First-principles data

reidite (zirconium silicate) in I4₁/a, (001) in-plane biaxial strain of +2.4% by rigid-ion Morse (force field) (remark: without LO-TO splitting) => top zone-centre optical mode 871 cm^-1; vs experiment: unstrained ZrSiO4 (I41/a): highest zone-centre phonon 887 cm⁻¹ (298 K, Raman)
tetragonal Cd₅SeTe₄ in I-4 by Stillinger-Weber (force field) (remark: without LO-TO splitting) => top zone-centre optical mode 230 cm^-1
trigonal SrCaHg₂Sn₂ in P3m1 by PET-OMAD-S (machine-learned potential) (remark: without LO-TO splitting) => top zone-centre optical mode 167 cm^-1
orthorhombic CdZn₃Se₃Te in Pmm2, [010] axis strained by +2.4%, remaining dimensions unchanged by HSE06 hybrid DFT (remark: without LO-TO splitting) => top zone-centre optical mode 215 cm^-1
C15 NbCo₂ by HSE06 hybrid DFT (remark: without LO-TO splitting) => top zone-centre optical mode 386 cm^-1
Li5PSe in P4/mmm, on the lattice of Li5PS by r2SCAN meta-GGA (remark: without LO-TO splitting) => top zone-centre optical mode 495 cm^-1
cubic Nb₃Pd in Pm-3n by PET-OMAD-S (machine-learned potential) (remark: without LO-TO splitting) => top zone-centre optical mode 239 cm^-1
orthorhombic SrCaAg₂Au₂Si₄ in C222 by DFT (PBEsol) (remark: without LO-TO splitting) => top zone-centre optical mode 428 cm^-1
orthorhombic Ca₂Al₃ in Immm by HSE06 hybrid DFT (remark: without LO-TO splitting) => top zone-centre optical mode 352 cm^-1
rhombohedral ZnHgTi₂O₆ in R3, +2.4% uniaxial deformation along [0001] by DFT (PBEsol) (remark: without LO-TO splitting) => top zone-centre optical mode 673 cm^-1
monoclinic GaB₄N₃P₂ in Cm by DFT (PBEsol) (remark: without LO-TO splitting) => top zone-centre optical mode 1225 cm^-1
rhombohedral PdPbF₆ in R-3m by DFT (PBEsol) (remark: without LO-TO splitting) => top zone-centre optical mode 567 cm^-1
rhombohedral MgCdZnTe₃ in R3m by r2SCAN meta-GGA (remark: without LO-TO splitting) => top zone-centre optical mode 265 cm^-1
tetragonal WPdNi₂Ge₂ in P4mm by r2SCAN meta-GGA (remark: without LO-TO splitting) => top zone-centre optical mode 284 cm^-1
rhombohedral CsKBr₂ in R-3m, P = 1 GPa by DFT (PBEsol) (remark: without LO-TO splitting) => top zone-centre optical mode 129 cm^-1
orthorhombic Na₂PtS₂ in Immm by PET-OMAD-S (machine-learned potential) (remark: without LO-TO splitting) => top zone-centre optical mode 352 cm^-1
hexagonal W₂TiMoTe₈ in P-6m2, -1.5% uniaxial deformation along [11-20] by rVV10 (remark: without LO-TO splitting) => top zone-centre optical mode 267 cm^-1
triclinic SnHfSiGeO₇ in P1, -2.4% uniaxial deformation along [001] by r2SCAN meta-GGA (remark: without LO-TO splitting) => top zone-centre optical mode 951 cm^-1
hexagonal Cu₃Sn in P6₃/mmc, strained +0.75% in shear between [1-100] and [11-20] by DFT (PBEsol) (remark: without LO-TO splitting) => top zone-centre optical mode 229 cm^-1
AgAuGa2Se4 in I-4 by PET-OMat-S (machine-learned potential) (remark: without LO-TO splitting) => top zone-centre optical mode 222 cm^-1
orthorhombic potassium oxide (K₂O) in Pnma by DFT (PBEsol) (remark: without LO-TO splitting) => top zone-centre optical mode 318 cm^-1
trigonal HfSSe in P3m1 by PET-OMat-S+D3(BJ) (machine-learned potential) (remark: without LO-TO splitting) => top zone-centre optical mode 324 cm^-1
ZnO in P3m1, +2.4% biaxial strain in the (0001) plane by HSE06 hybrid DFT (remark: without LO-TO splitting) => top zone-centre optical mode 554 cm^-1; vs experiment: unstrained ZnO (P63mc): highest zone-centre phonon 551.7 cm⁻¹ (single crystal, 10 K, inelastic neutron scattering)
orthorhombic VAg₂ in Cmcm by DFT (PBEsol) (remark: not the ground state; without LO-TO splitting) => top zone-centre optical mode 210 cm^-1